First-principles data

Al₂Cs₃Ge₃Nb in P6̄2m was studied in PET-OMat-S (machine-learned potential) (remark: without LO-TO splitting), where its highest phonon wavenumber at q = 0 (without LO–TO splitting) equals 302 cm-1.
Within GFN1-xTB (tight binding), AlB3As4 in P-43m (-1.5% biaxial strain in the (001) plane) (remark: doubtful: the gap is so narrow that the bands may be crossed or inverted) is found to have a calculated minimum direct band gap of 0.136 eV.
cubic perovskite BiKO₃ (2 GPa) was studied in PBEsol, where its Debye temperature from elastic constants equals 451.0 K.
Within PBE0@PBE, InO₄P in Pnma (-2.4% [010] uniaxial strain) is found to have a calculated band gap of 5.71 eV. Experimentally, unstrained InO4P (Cmcm) has a band gap of 3.8 eV.
LiGaO2 in Fd-3m was studied in PBEsol, where its mean atomic volume equals 8.8 Å³/atom. Experiment gives LiGaO2 (Pna21) a volume of 10.75 Å³/atom (diffraction).
AlGa₂P₃ in C222 ((010) plane strained biaxially by -1.5%) was studied in PBE0@PBE, where its calculated minimum direct band gap equals 2.839 eV.
Ag₂CaPb₂Zr in P6̄2m was studied in r2SCAN, where its mean atomic volume equals 23.8 Å³/atom.
Within MACE-MPA-0 (machine-learned potential), CoIrSi₂ in P2₁ is found to have a formation energy from the elements of -0.60 eV/atom.
BiSbSeTe₂ in R3m (uniaxially strained by +2.4% along [0001], zero transverse strain) was studied in HSE06@PBE, where its calculated minimum direct band gap equals 0.196 eV.
Within r2SCAN, Cd₄HgTe₆Zn in Pm (uniaxially strained by +2.25% along [010], zero transverse strain) is found to have a calculated band gap of 0.76 eV.
Within WC, AlCoMnNb in F4̄3m (remark: doubtful: the gap is so narrow that the bands may be crossed or inverted) is found to have a calculated minimum direct band gap of 0.095 eV.
stishovite (SiO2) in P42/mnm was studied in PBE, where its calculated band gap equals 5.03 eV. As measured, SiO2 (P42/mnm) has an optical gap of 8.75 eV (single crystal, 290 K, optical absorption threshold).
AlB₂InN₄ in P3m1 was studied in PET-OMAD-S (machine-learned potential), where its lowest Γ-point phonon frequency excluding acoustic modes (imaginary reported as negative) equals 103.0 cm-1.
BiCuO₂ in P3m1 was studied in mBJ, where its conduction-band effective mass equals 3.76 m₀.
Within PET-OMat-S (machine-learned potential), BiNaTe₂ in P3m1 is found to have an elastic constant C44 of 6.23 GPa and a Hill-averaged Poisson ratio of 0.395.
A sheet of YI3 was studied in WC, where its calculated band gap equals 3.09 eV.
Within HSE06+D3(BJ), MgO₂Zn in R3̄m (-0.5% [112̄0] uniaxial strain) is found to have a calculated minimum direct band gap of 4.046 eV. Measurements on MgO2Zn (alloy, P63mc) find a band gap of 4.5 eV (film).
AlCoCu in I4mm was studied in MACE-MPA-0 (machine-learned potential), where its lowest Γ-point phonon frequency excluding acoustic modes (imaginary reported as negative) equals 178.0 cm-1.
SiTa in Cmmm was studied in MACE-MPA-0 (machine-learned potential), where its mean atomic volume equals 15.5 Å³/atom.
Within LDA, AlN₄ScY₂ in Pmm2 (at the lattice parameters of Y₂GaAlN₄) is found to have a harmonic mean of the directional hole effective masses of 0.361 m₀.
Within LDA, Nb2Ti3N5 in Immm (on the lattice of Hf2Ti3N5) is found to have a calculated band gap of 0.00 eV.
Within PBE, FeMnPt₆ in P4/mmm (+3% (001) biaxial strain, out-of-plane dimension fixed) is found to have an electronic density of states near the Fermi level (within about 0.2 eV) of 0.864 states/eV per atom, a spin polarization near the Fermi level of 3.10 %, a largest local magnetic moment (spin contribution) of 3.919 μB, a strain energy Es of 36.35 meV atom⁻¹ and an average in-plane normal stress (+ tensile, − compressive) of 12.01 GPa.
Within r2SCAN, a sheet of GaSe (biaxially strained in plane by +0.75%) is found to have a valence band maximum below the vacuum level of 6.01 eV.
Within LDA, O₅RuW in Pmma (remark: doubtful: it includes the strain energy of another functional's geometry) is found to have a formation energy from the elements of -1.91 eV/atom.
B₂Cs₃O₁₂V₃ in P6̄2m was studied in PBE+U, where its magnetic moment equals 0.00 μ_B/atom.
InGaTe2 in I222 (at 4 GPa) was studied in SCAN, where its calculated band gap equals 0.00 eV.
GeHf₂O₆ in C2 was studied in MACE-MPA-0+D3(BJ) (machine-learned potential) (remark: without LO-TO splitting), where its highest phonon wavenumber at q = 0 (without LO–TO splitting) equals 860 cm-1.
HfO₆SnSr₂ in Fm3̄m was studied in PBEsol, where its lowest Γ-point phonon frequency excluding acoustic modes (imaginary reported as negative) equals -167.2 cm-1, its orientationally averaged electronic relative permittivity εr,∞ equals 4.269, its polarization-averaged long-wavelength refractive index equals 2.066 and its birefringence n∥ − n⊥ relative to the optic axis equals 0.000.
Within GFN1-xTB (tight binding), a sheet of WSSe (+1% uniaxial strain along a shortest lattice vector) is found to have a conduction-band effective mass of 0.42 m₀.
Mg₆S₇Zn in R3̄m ((0001) plane strained biaxially by -0.75%) was studied in r2SCAN, where its calculated band gap equals 2.38 eV.
Within SevenNet-0 (machine-learned potential), B₂MgO₆Ti in R3̄ ((112̄0) plane strained biaxially by +1.6%) is found to have a mean atomic volume of 9.6 Å³/atom.
Within TPSS, C₂N₃Ti₄W in R3m (remark: doubtful: it includes the strain energy of another functional's geometry) is found to have a formation energy from the elements of -1.22 eV/atom.